First-principles data

* W2Se3Te (P3m1), +2.4% uniaxial strain along [1-100]: rev-vdW-DF2 calculated smallest direct gap 1.001 eV
* WMoSeTe3, sheet: DFT-PBEsol calculated smallest direct gap 1.188 eV
* cubic K$_2$SnCl$_6$: WC calculated smallest direct gap 2.399 eV
* trigonal Al3 N1 P2 (P3m1), (0001) in-plane biaxial strain of +3%: DFT-PBE calculated smallest direct gap 0.253 eV
* SrSO3 (P21/m): DFT-PBEsol calculated smallest direct gap 4.354 eV
* trigonal Cs1 F6 Rb1 Zr1 (P-3m1), ε = +1.5% along [1-100], all other strain components zero: DFT-PBE calculated smallest direct gap 6.954 eV
* trigonal Hg1 Pb4 Se6 Sn1 (P-3m1): HSEsol (remark: doubtful: the step to a band edge, which was taken from another method's bands, may not hold here) calculated smallest direct gap 0.582 eV
* GaAlN2 (Cm): HSE06@PBE calculated smallest direct gap 4.270 eV
* cubic BaZrO3 (Pm-3m), started as R3m: HSE06@PBE calculated smallest direct gap 5.232 eV [measured: smallest direct gap = 5.3 eV (cubic perovskite, Gamma-Gamma)]
* orthorhombic Hf1 O3 Sr1 (Amm2), 10 GPa: GW (G0W0@PBE) calculated smallest direct gap 5.933 eV [measured: Hf1 O3 Sr1 (Pnma): band gap = 6.1 eV (film, spectroscopic ellipsometry)]
* orthorhombic Al1 N3 Sc1 Y1 (Imm2), (010) in-plane biaxial strain of -3%: GW (G0W0@PBE) calculated smallest direct gap 2.155 eV
* SnWO5 (Pmc21), -1% uniaxial strain along [001]: DFT-r2SCAN calculated smallest direct gap 2.033 eV
* Cu2PbO2 (C2/c), -1.5% biaxial strain in the (010) plane: DFT-HSE06 calculated smallest direct gap 1.797 eV [measured: unstrained Cu2PbO2 (C2/c): band gap = 1.7 eV (powder, optical measurement)]
* CuPt-ordered In2PAs (R3m): HSE06@PBE calculated smallest direct gap 0.729 eV
* trigonal Bi1 Sb1 Te3 (P3m1), 0.5 GPa: PBEsol+D3 (remark: doubtful: the gap is so narrow that the bands may be crossed or inverted) calculated smallest direct gap 0.030 eV
* monoclinic Al3 Ga2 In1 N6 (Cm), +3% uniaxial deformation along [100]: GW (G0W0@PBEsol) calculated smallest direct gap 3.457 eV
* WMo3Te8 (Pmm2), +1% uniaxial strain along [100]: HSE06@PBE calculated smallest direct gap 1.265 eV
* t-HfO$_2$, 9 GPa: GW (G0W0@PBE) calculated smallest direct gap 6.521 eV [measured: HfO2 (phase not stated) at ambient pressure: smallest direct gap = 5.9 eV]
* rhombohedral Al1 N5 Sc2 Y2 (R3m), 10 GPa: DFT-r2SCAN calculated smallest direct gap 1.376 eV
* trigonal As1 Ga1 In2 P2 (P3m1): PBE+D3(BJ) calculated smallest direct gap 0.390 eV
* zinc-blende GaAs (F-43m): PBE+D3 calculated smallest direct gap 0.305 eV [measured: band gap = 1.42 eV (zincblende, 297 K, earlier measurement quoted from literature)]
* Pb2ZrHfO6 (P4mm): HSE06@PBE calculated smallest direct gap 3.713 eV
* tetragonal B1 Cu2 Ga1 Te4 (I-4): DFT-r2SCAN calculated smallest direct gap 1.318 eV
* MgZnHf2O6 (R3): GW (G0W0@PBE) calculated smallest direct gap 5.625 eV
* CdO (F-43m): DFT-HSE06 calculated smallest direct gap 0.993 eV [measured: CdO (Fm-3m): smallest direct gap = 2.22 eV (polycrystal, optical, degenerate n-type, annealed at 800 C, Burstein shifted, photocurrent spectroscopy)]
* monoclinic S1 Se1 Sn1 (P2/m), ε = +3% along [001], all other strain components zero: DFT (LDA) calculated smallest direct gap 0.693 eV
* trigonal ordered In$_{0.25}$Ga$_{0.75}$Se (P3m1): rev-vdW-DF2 calculated smallest direct gap 0.549 eV
* Si3Sn (P-4m2), +1.6% biaxial strain in the (001) plane, other dimensions held: GW (G0W0@PBE) calculated smallest direct gap 0.887 eV
* Cd5S3Se2 (R3m), +3% biaxial strain in the (0001) plane, other dimensions held: DFT (LDA) calculated smallest direct gap 0.438 eV
* triclinic Ag3 O4 V1 (P-1), (001) in-plane biaxial strain of +3%, no out-of-plane cell relaxation: DFT-HSE06 calculated smallest direct gap 2.620 eV
* hexagonal GaN: PBE+D3 calculated smallest direct gap 1.795 eV [measured: band gap = 3.4 eV (2H)]
* rhombohedral Cd1 In1 O4 Sc1 (R3m), ε = +3% along [0001], all other strain components zero: PBE0 calculated smallest direct gap 3.122 eV